First-principles data

PBE run on GaTi₂SeS₂ [C2], -1.2% uniaxial deformation along [010] finished: DOS near E_F (about ±0.2 eV) = 0.739 states/eV per atom, strain energy per atom = 0.530 meV per atom, σ (uniaxial, tension positive) = -0.851 GPa
PBEsol run on ordered In₀.₂₅Ga₀.₂₅Al₀.₅P [Pm] finished: cell volume per atom = 21.5 Å3/atom
LDA+SOC run on cinnabar-type CdTe finished: c44 = 20.91 GPa, Poisson's ratio (Voigt–Reuss–Hill average) = 0.337, polycrystalline longitudinal sound velocity = 3.311 km/s, v_t (polycrystal) = 1.642 km/s, Debye temperature Θ_D from the average sound velocity = 177.9 K; vs observed: CdTe (F-43m): longitudinal speed of sound 3.08 km/s; CdTe (sphalerite, F-43m): Debye temperature 163 K (0 K); CdTe (zincblende, F-43m): Poisson's ratio 0.41, transverse speed of sound 1.7 km/s (300 K)
GW (G0W0 from PBEsol) run on ordered In₀.₇₅Ga₀.₂₅Se₀.₇₅S₀.₂₅ [P3m1] finished: calculated E_g^dir = 0.998 eV
WC run on NbBiBa₂O₆ [P4/mmm] (remark: doubtful: it includes the strain energy of another functional's geometry) finished: heat of formation = -2.41 eV/atom
PBEsol run on GeFe2O4 [Fd-3m], +2.4% biaxial strain in the (110) plane finished: DOS near E_F (about ±0.4 eV) = 0.466 states/eV per atom, degree of spin polarisation around E_F = -98.72 %, largest local magnetic moment (spin contribution) = 3.594 Bohr magnetons, mean in-plane normal stress in the tension-positive convention = 5.582 GPa; vs observed: GeFe2O4 (Fd-3m): ordered moment 3 μB (for Fe, give or take 0.1, in a non-coplanar order with six propagation vectors, by neutron diffraction, on a single crystal)
PBEsol run on In3PAs2 [Imm2] finished: heat of formation = -0.20 eV/atom
PET-OMat-S (machine-learned potential) run on InGa4As2Sb3 [R3m] finished: c44 = 25.17 GPa
revPBE run on ordered W₀.₅Mo₀.₅Se₃ [P4/mmm] finished: heat of formation = 0.21 eV/atom
PBEsol run on TlGeI3 [R3m], -0.8% uniaxial strain along [0001] finished: cell volume per atom = 39.4 Å3/atom
PBEsol run on Ag₂SeP [R3̄m], pressure: 7.5 GPa finished: relative volume variation = -6.219 %
PET-OMAD-S (machine-learned potential) run on NiCu2Zn [P4/mmm], -1.5% uniaxial strain along [001] (remark: without LO-TO splitting) finished: highest-frequency Γ mode without LO–TO splitting = 261 cm⁻¹
LDA run on Pt2InP [Pmn21] finished: DOS near E_F (about ±0.2 eV) = 0.309 states/eV per atom
LDA run on Bi₂ScYO₆ [R3] finished: harmonic mean of the directional hole effective masses = 0.690 m0
LDA run on RuTiSr₂O₆ [P4/mmm], pressure: 4.5 GPa finished: net magnetization = 0.05 Bohr magnetons per atom
optB88-vdW run on Al₂In₂NAs₃ [Pm] finished: DOS near E_F (about ±0.2 eV) = 0.083 states/eV per atom
r2SCAN run on cubic PbTiO3 [Pm-3m] finished: heat of formation = -2.56 eV/atom; vs observed: PbTiO3 (distorted CaTiO3 type, P4mm): formation enthalpy -286.5 kcal/mol (298 K)
PET-OMAD-S (machine-learned potential) run on Ni₆SbTe₂ [I4mm], +3.38% shear deformation between [001] and [100] finished: strain energy per atom = 2.672 meV per atom, tangential stress = 1.710 GPa
r2SCAN+rVV10 run on RuFe [P4/mmm] (remark: doubtful) finished: lowest q = 0 optical phonon frequency ν_opt (minus sign if imaginary) = 147.1 cm⁻¹
rev-vdW-DF2 run on PbSi₃C₂Ge₂ [Cmm2] finished: DOS near E_F (about ±0.2 eV) = 0.268 states/eV per atom
PBE run on Mo₅HfCN₅ [P3m1], -1.5% (0001) biaxial strain finished: strain perpendicular to the (0001) plane = 0.791 %
PBE run on TiWO₄ [Cmmm], +3% (010) biaxial strain finished: DOS near E_F (about ±0.2 eV) = 0.688 states/eV per atom
r2SCAN run on Ti₂HfPb₃O₉ [Cmmm] finished: cell volume per atom = 12.9 Å3/atom
GLLB-SC run on ordered Sn₁.₅Ge₁.₅N₄ [C2] (remark: doubtful) finished: harmonic mean of the directional hole effective masses = 1.860 m0
rSCAN run on ordered Hf₀.₂₅Zr₀.₇₅O₂ [Amm2] finished: calculated E_g = 4.62 eV
PBEsol run on H₃Cu₂O₃I [R3̄m] (remark: doubtful) finished: cell volume per atom = 11.7 Å3/atom
PBEsol run on SrAl2HfO6 [P4/mmm] finished: mass per unit volume = 6.967 g/cc, average distance from each atom to its closest neighbor = 1.972 angstrom, unit-cell parameter a = 3.671 angstrom, cell parameter along the c axis = 7.358 angstrom, average distance from the Hf site to its 12 nearest neighbors = 2.484 angstrom
PBEsol run on omega-Ti (remark: without LO-TO splitting) finished: highest-frequency Γ mode without LO–TO splitting = 224 cm⁻¹
PBEsol run on thortveitite-type In2Ge2O7 [C2/m] finished: cell volume per atom = 13.0 Å3/atom; vs observed: volume 12.73 Å³/atom (300 K, diffraction)
PET-OMAD-S (machine-learned potential) run on InScYN₃ [P3m1], -1% uniaxial deformation along [0001] finished: strain energy per atom = 1.183 meV per atom, σ (uniaxial, tension positive) = -2.909 GPa
GFN1-xTB (tight binding) run on W₃NbS₃Se₅ [Pm], +2.4% (001) biaxial strain finished: cell volume per atom = 18.5 Å3/atom
PBE+D3 run on AgLi2CuS2 [P-6m2], at 4 GPa finished: calculated E_g^dir = 0.288 eV